Computed values

Compound  Symmetry  Method  Result  expt.
TiRhCu  No. 15  MACE-MPA-0 (machine-learned potential)  bulk modulus 172 GPa  -
RbTaO3  Pm-3m  PBEsol+SOC  volume 13.1 Å³ per atom  RbTaO3 (C2/m): volume = 16.53 Å³/atom (diffraction)
Sc3PS2  Immm  PBEsol  density 3.652 g/cm³; mean distance to the nearest neighbour 2.574 Å; lattice constant a 3.666 Å; lattice constant b 5.178 Å; lattice constant c 11.02 Å; mean distance from the Sc site to its 6 nearest neighbours 2.593 Å  -
calcium dioxide  No. 15  r2SCAN  highest zone-centre vibration of the computed cell 892.3 cm⁻¹  -